DFT results

When unstrained PbBi6Te10 (R-3m) is measured, the volume is 33.75 Å³/atom (diffraction).
Q: What does PET-MAD-S 1.6+D3(BJ) (machine-learned potential) give for PbBi6Te10 (space group R-3m) (-2.25% (0001) biaxial strain)?
A: The volume is 34.1 Å³/atom.

Q: What does SevenNet-0 (machine-learned potential) give for In2PAs (space group P-4m2)?
A: The volume is 27.7 Å³/atom.

Q: What does DFT (r2SCAN) give for Hf2TiVN4 (space group P4mm)?
A: The volume is 10.5 Å³/atom.

Task: estimate the SevenNet-0+D3(BJ) (machine-learned potential) result for ordered InTe0.125S0.375Se0.5 (space group P3m1) (uniaxially strained by +1% along [1-100]).
Answer: volume 29.0 Å³/atom

Task: estimate the DFT-PBEsol result for InSn (space group P63/mmc).
Answer: volume 28.3 Å³/atom

Q: What does DFT-PBE give for CaPbSe2 (space group P4/mmm)?
A: The volume is 28.4 Å³/atom.

Task: estimate the rVV10 result for WTi3Se5TeS2 (space group P3m1).
Answer: volume 22.4 Å³/atom

Experimentally, unstrained LaNi5 (P6/mmm) has a volume of 14.42 Å³/atom (diffraction).
Task: estimate the CHGNet 0.3.0 (machine-learned potential) result for CaCu5-type LaNi5 (-0.5% (0001) biaxial strain).
Answer: volume 14.1 Å³/atom